At the PBE level, cubic InLi<sub>3</sub> (space group Fm-3m, cubic) shows a V/N of 18 Å³/atom.
At the r2SCAN+U level, FeNbV2O8 (space group Cm) shows a V/N of 12 Å³/atom.
According to r2SCAN, RbSi3As3 (space group C2/m) (no spin) has a V/N of 29 Å³/atom.
According to r2SCAN+D4, rhombohedral Sb<sub>2</sub>TeSe<sub>2</sub> (space group R-3m, rhombohedral) has a V/N of 29 Å³/atom. Measurements on Sb2TeSe2 (R3m) find a volume of 28.79 Å³/atom (diffraction).